Within r²SCAN, tetragonal Ti4Fe (I4/m) ((001) plane strained biaxially by -0.8%) (remark: without LO-TO splitting) is found to have a highest zone-center phonon of 288 cm⁻¹.
Within SevenNet-0 (machine-learned potential), cubic TiNbCr4 (F-43m) (remark: without LO-TO splitting) is found to have a highest zone-center phonon of 343 cm⁻¹.
Within r²SCAN, orthorhombic MgSO4 (Pmn2_1) (remark: without LO-TO splitting) is found to have a highest zone-center phonon of 1204 cm⁻¹. In the lab, MgSO4 (Pnma) shows a highest zone-centre phonon of 1256 cm⁻¹ (powder, Raman spectroscopy).
tetragonal K2NaTaO8 (I-42m) was studied in MACE-MPA-0+D3(BJ) (machine-learned potential) (remark: doubtful: it relaxed to a cell whose proportions differ from the given one's by over 8%; without LO-TO splitting), where its highest zone-center phonon equals 863 cm⁻¹.
orthorhombic Cs2CuCl (Cmcm) (with the lattice vectors of Cs2AgCl) was studied in PET-MAD-S 1.6 (machine-learned potential) (remark: without LO-TO splitting), where its highest zone-center phonon equals 144 cm⁻¹.
tetragonal BaLaTi2O6 (P4/mmm) was studied in GGA-PBEsol (remark: without LO-TO splitting), where its highest zone-center phonon equals 664 cm⁻¹.
Within r²SCAN, tetragonal Au2ZnGeSe4 (I-42m) (remark: without LO-TO splitting) is found to have a highest zone-center phonon of 254 cm⁻¹.
fluorite CeO2 (strained +3% in shear between [001] and [110]) was studied in PBEsol+D4 (remark: without LO-TO splitting), where its highest zone-center phonon equals 441 cm⁻¹. Experiment gives unstrained CeO2 (fluorite, Fm-3m) a highest zone-centre phonon of 465 cm⁻¹.
cubic VCu3 (Pm-3m) was studied in r²SCAN (remark: without LO-TO splitting), where its highest zone-center phonon equals 262 cm⁻¹.
tetragonal ZrCoNiSi2 (I-4m2) (uniaxial strain ε = +1% along [001]) was studied in r²SCAN (remark: without LO-TO splitting), where its highest zone-center phonon equals 486 cm⁻¹.
Within r²SCAN, monoclinic InAlS3 (Cc) (remark: without LO-TO splitting) is found to have a highest zone-center phonon of 495 cm⁻¹.
Within AM05, Bi2O2Se (I4/mmm) (+4.5% shear strain between [001] and [110]) (remark: without LO-TO splitting) is found to have a highest zone-center phonon of 442 cm⁻¹.
NiAs-type BaO (P63/mmc) was studied in rigid-ion Morse (force field) (remark: without LO-TO splitting), where its highest zone-center phonon equals 464 cm⁻¹. When BaO (Fm-3m) is measured, the highest zone-centre phonon is 146 cm⁻¹ (infrared TO mode).
orthorhombic AuGaSTe (I2_12_12_1) was studied in GGA-PBEsol (remark: without LO-TO splitting), where its highest zone-center phonon equals 299 cm⁻¹.
Within PET-OMAD-S+D3(BJ) (machine-learned potential), monoclinic AgAuCl4 (C2/c) ((001) plane strained biaxially by -2%) (remark: without LO-TO splitting) is found to have a highest zone-center phonon of 354 cm⁻¹.
Within HSE, rhombohedral BaSbO3 (R-3) (with the lattice vectors of BaBiO3) (remark: without LO-TO splitting) is found to have a highest zone-center phonon of 584 cm⁻¹. When unstrained BaSbO3 (breathing-distorted cubic perovskite, Fm-3m) is measured, the highest zone-centre phonon is 672 cm⁻¹ (powder, Raman scattering).
Within GGA-PBEsol, LuRhH6 (R-3m) (on the lattice of LaRhH6) (remark: without LO-TO splitting) is found to have a highest zone-center phonon of 1950 cm⁻¹.
Ga3Al2PAs4 (R3m) (on the lattice of In3Al2PAs4) was studied in GGA-PBEsol (remark: without LO-TO splitting), where its highest zone-center phonon equals 325 cm⁻¹.
tetragonal Ag2Au (I4/mmm) (+3% biaxial strain in (001), no Poisson relaxation) was studied in r²SCAN (remark: without LO-TO splitting), where its highest zone-center phonon equals 128 cm⁻¹.
Within r²SCAN+D4, BeHgZnS3 (Imm2) (-0.75% biaxial strain in the (100) plane) (remark: without LO-TO splitting) is found to have a highest zone-center phonon of 549 cm⁻¹.
rhombohedral BaZn3Si (R3m) was studied in PET-MAD-S 1.6 (machine-learned potential) (remark: without LO-TO splitting), where its highest zone-center phonon equals 250 cm⁻¹.
Within GGA-PBEsol, Au2Ga2SSe3 (C2) (remark: without LO-TO splitting) is found to have a highest zone-center phonon of 327 cm⁻¹.
trigonal Pt5S3Se5Te2 (P3m1) ((0001) plane strained biaxially by -2%) was studied in r²SCAN+D3(BJ) (remark: without LO-TO splitting), where its highest zone-center phonon equals 320 cm⁻¹.
Within rVV10, InAsS3 (C2/m) (remark: without LO-TO splitting) is found to have a highest zone-center phonon of 327 cm⁻¹.
SiGe (P-6m2) (+3.6% shear strain between [0001] and [11-20]) was studied in HSE (remark: without LO-TO splitting), where its highest zone-center phonon equals 474 cm⁻¹. Experiment gives Si0.5Ge0.5 (diamond-type random alloy, Fd-3m) a highest zone-centre phonon of 490 cm⁻¹ (film, 300 K, Raman scattering).
Within r²SCAN, Cs3Ag2AuCl6 (C2/m) (remark: without LO-TO splitting) is found to have a highest zone-center phonon of 337 cm⁻¹.
Within r²SCAN, orthorhombic InAlPAs (Pmm2) ((001) plane strained biaxially by +3%) (remark: without LO-TO splitting) is found to have a highest zone-center phonon of 379 cm⁻¹.
tetragonal LuMgNO (P4/mmm) (with the lattice vectors of LuFeNO) was studied in GGA-PBEsol (remark: without LO-TO splitting), where its highest zone-center phonon equals 599 cm⁻¹.
trigonal SrPtSO6 (P312) was studied in BEEF-vdW (remark: without LO-TO splitting), where its highest zone-center phonon equals 706 cm⁻¹.
ThSi2-type YSi2 (I41/amd) (+3% biaxial strain in the (110) plane, other dimensions held) was studied in PET-OMat-S (machine-learned potential) (remark: without LO-TO splitting), where its highest zone-center phonon equals 347 cm⁻¹.
4H-Ag (P63/mmc) was studied in HISS (remark: without LO-TO splitting), where its highest zone-center phonon equals 152 cm⁻¹.
Within PET-OMAD-S (machine-learned potential), orthorhombic Hf2VIrO8 (Cmm2) (remark: without LO-TO splitting) is found to have a highest zone-center phonon of 770 cm⁻¹.